First-principles data

[r²SCAN] orthorhombic SrCaAg (Pnma, orthorhombic): volume = 34.0 Å³ per atom
[r²SCAN] hexagonal Zr2Ti (P-62m, hexagonal): calculated band gap = 0.00 eV
[PBE] Zr2TiAl4Si3 (Cmmm): net magnetic moment = 0.00 μB per atom
[r2SCAN+rVV10] tetragonal KMgAs (P4/nmm, tetragonal): volume = 26.4 Å³ per atom
[r²SCAN] tetragonal Li5CrS3 (P4/nmm, tetragonal): density = 2.18 g/cm³, energy above competing phases = 81 meV/atom, cohesive energy = 3.53 eV/atom
[HSE06] CaY2HfO6 (Cmm2): net magnetic moment = 0.00 μB per atom
[HSE06] hexagonal LiErS2 (P63/mmc, hexagonal) (remark: 4f levels left out): calculated least direct gap = 3.39 eV
[r²SCAN] monoclinic MnPb8O (C2/m, monoclinic): net magnetic moment = 0.00 μB per atom
[r2SCAN+U] Cs5Co3O8 (C2): calculated least direct gap = 1.67 eV
[HSE06] tetragonal HgSe (P42/n, tetragonal): calculated least direct gap = 1.95 eV [measured: HgSe (F-43m): band gap 0.0 eV (zero-gap material)]
[PBE] SrWO4 (I-42m): volume = 16.9 Å³ per atom
[r2SCAN+U] tetragonal K4Ni3F12 (P4/mmm, tetragonal): volume = 13.4 Å³ per atom
[r²SCAN] monoclinic Na2AgI4 (Cm, monoclinic): formation energy = -0.92 eV per atom
[r²SCAN] monoclinic Ba7Mn16P16 (C2/m, monoclinic): volume = 21.7 Å³ per atom
[HSE06] Tl3BiO3 (P31m): calculated least direct gap = 2.69 eV
[r²SCAN] triclinic CuSO4 (P-1, triclinic): volume = 12.8 Å³ per atom [measured: CuSO4 (Pnma): volume 11.30 Å³/atom (diffraction)]
[r2SCAN+rVV10] Zn3MnTe4 (P-43m): formation energy = -0.53 eV per atom
[r2SCANh] monoclinic FeO (C2/c, monoclinic): calculated least direct gap = 1.80 eV, density = 5.95 g/cm³ [measured: FeO (cubic, Fm-3m): density 5700 kg/m³, or 5.7 g/cm³ (298 K)]
[G0W0@r2SCAN] monoclinic Sr2(HSO4)2(SO4) (C2/c, monoclinic), start: r²SCAN: least direct gap by G0W0 from r2SCAN = 9.60 eV, excess of the least direct gap over the band gap by G0W0 from r2SCAN = 0.12 eV
[r²SCAN] tetragonal BaAg2GeS4 (I-42m, tetragonal): formation energy = -0.93 eV per atom
[PBEsol+DMFT at 600 K, paramagnetic] tetragonal KAgFeTe2 (I-4m2, tetragonal), double counting: following, kelvin: 600: gap of the paramagnet by DMFT = 1.1 eV, paramagnet's largest lasting local moment along one axis by DMFT = 3.8 μB, largest instantaneous local moment along one axis by DMFT = 3.85 μB
[r²SCAN] cubic LuNi3S4 (Pm-3n, cubic), no spin: volume = 15.9 Å³ per atom
[HSE06] rhombohedral BiBO3 (R32, rhombohedral): calculated band gap = 3.68 eV
[r²SCAN] hexagonal Hf6FeAl2 (P-62m, hexagonal): largest atomic moment = 1.26 μB, magnetisation = 0.00 T, size of the spin polarisation at Fermi level = 0.0 %, lead of parallel spins over the best other order = -20 meV per magnetic atom